* ZrSnS4, sheet, +3% uniaxial strain in its plane, at right angles to a shortest lattice vector: PBE electron affinity 6.36 eV
* silicon carbide in I-4m2, -2% biaxial strain in the (001) plane: Tersoff (force field) average volume per atom 10.4 Å3/atom [experimental value: unstrained SiC (R3m): volume 10.36 Å³/atom (diffraction)]
* marcasite-type ruthenium diantimonide: PBE ρ_calc 8.728 g/cm^3, average distance from each atom to its closest neighbor 2.652 angstrom, cell length a 6.023 angstrom, cell parameter along the b axis 6.749 angstrom, lattice parameter c 3.226 angstrom, mean bond length between the Sb site and its 4 nearest neighbours 2.733 angstrom [experimental value: density 9.18 g/cm³ (loellingite, 298 K), a = 5.951, b = 6.674, c = 3.179 Å (X-ray diffraction, on the paper's own axes)]
* HfSnS4 in P3m1: LDA average volume per atom 21.4 Å3/atom
* rutile nickel fluoride in P42/mnm, +1.6% uniaxial strain along [110], other dimensions held: PET-OMat-S (machine-learned potential) E_strained − E_unstrained 1.864 meV atom⁻¹, uniaxial stress σ (positive in tension) 3.166 GPa
* Mg2CdFeO4 in P4/mmm, at 10 GPa: PBEsol (V − V_0)/V_0 -7.451 %
* Sr2TiSnO6 in P4/mmm, +3.38% shear strain between [001] and [100]: LDA computed E_g 2.81 eV
* SnSi2C3 in P3m1, -3% biaxial strain in the (0001) plane: PBE (remark: without LO-TO splitting) maximum zone-center phonon frequency (no LO-TO splitting) 885 1/cm
* Na2CuClBr2 in P3m1: PBE+D3(BJ) formation energy -1.27 eV atom⁻¹
* alpha-quartz-type beryllium fluoride, +1.5% biaxial strain in the (0001) plane: HSE06@PBE computed E_g 10.59 eV
* ordered GeS0.25Se0.75 in Pm, +2% uniaxial strain along [100]: LDA computed E_g 0.77 eV [experimental value: GeS0.25Se0.75 (alloy, Pnma): band gap 1.27 eV (nanostructure, diffuse reflectance)]
* ZrTaTi2Si4 in Fmmm: PET-MAD-S 1.6 (machine-learned potential) average volume per atom 15.7 Å3/atom
* CuHgSBr in Pmma, +2% biaxial strain in the (100) plane: PBE (remark: doubtful) hole effective mass (harmonic mean over directions) 1.130 m_0
* Ru in Fm-3m: r2SCAN (remark: doubtful) ΔE vs. HCP 132.9 meV atom⁻¹
* TiMoCSn in Pmm2, at 6 GPa: PBEsol average volume per atom 16.4 Å3/atom
* MoReTe4 in P-6m2, at 2 GPa: r²SCAN+rVV10 (remark: doubtful) largest local spin magnetic moment μ_spin 1.012 μ_B